CaFeIrGe<sub>2</sub> (I-4m2, no. 119), +1.5% biaxial strain in the (100) plane by DFT (r2SCAN) → total magnetic moment per atom 0.6 Bohr magnetons per atom
Pd<sub>8</sub>TeSe (C2, no. 5), +1% biaxial strain in the (001) plane by PET-MAD-S 1.6 (machine-learned potential) → strain energy 1.089 meV atom⁻¹, average in-plane normal stress (+ tensile, − compressive) 1.008 GPa
Nb7Ru (Im-3m), +4.5% uniaxial strain along [001] by HISS → V/N 17 Å3/atom
Fe<sub>7</sub>Al<sub>2</sub> (P-3m1, no. 164), at 5 GPa by DFT-PBEsol → V/N 11 Å3/atom
α-As<sub>2</sub>Te<sub>3</sub> by PBEsol+D3 → theoretical band gap 0.4 eV [expt.: band gap 1.0 eV (298 K)]
C<sub>5</sub>H<sub>6</sub>IN<sub>3</sub>O<sub>2</sub> (P2<sub>1</sub>2<sub>1</sub>2<sub>1</sub>, no. 19) by HSE06+D3(BJ) → V/N 12 Å3/atom [expt.: volume 12.28 Å³/atom (173 K, diffraction)]
Zr<sub>3</sub>Pt<sub>2</sub>NiGe<sub>3</sub> (P3m1, no. 156), +1% biaxial strain in the (11-20) plane by DFT-PBEsol → V/N 19 Å3/atom
V<sub>2</sub>Pd<sub>2</sub>GeSi (Pmc2<sub>1</sub>, no. 26) by DFT-PBEsol → heat of formation -0.5 eV atom⁻¹